Calculated properties

| crystal | space group | theory | remark | result | experiment |
|---|---|---|---|---|---|
| TaTi3 | I4/mmm | DFT (PBEsol) | doubtful | bulk resistivity at room temperature 67 μΩ·cm | - |
| wurtzite ZnSe | P63mc | r²SCAN+D3(BJ) | - | atomic volume 22 Å³ per atom | volume = 22.39 Å³/atom (diffraction) |
| GaAl3PAs3 | Amm2 | DFT (r2SCAN) | - | length of lattice vector a 3.976 Å; b-axis length 7.951 Å; lattice constant c 11.24 Å; ρ_calc 3.798 g/cm^3; avg. NN distance r_NN 2.415 Å; distance from arsenic to the closest atom in its first coordination shell 2.435 Å | - |
| Mg2Zn3O5 | Cm | r²SCAN+rVV10 | - | formation enthalpy -2.1 eV per atom | - |
| ZrGeSb | P4/nmm | OFR2 | - | near-Fermi-level density of states (DOS, window half-width ≈ 0.2 eV) 0.332 states/eV per atom | - |
| YAgCuIn | F-43m | DFT (PBEsol) | - | bulk resistivity at room temperature 19 μΩ·cm | - |
| TiMo2Mn | F-43m | RPA@PBEsol | doubtful: it includes the strain energy of another functional's geometry | formation enthalpy -0.1 eV per atom | - |
| HfWSi | Pnma | DFT (PBEsol) | - | atomic volume 16 Å³ per atom | - |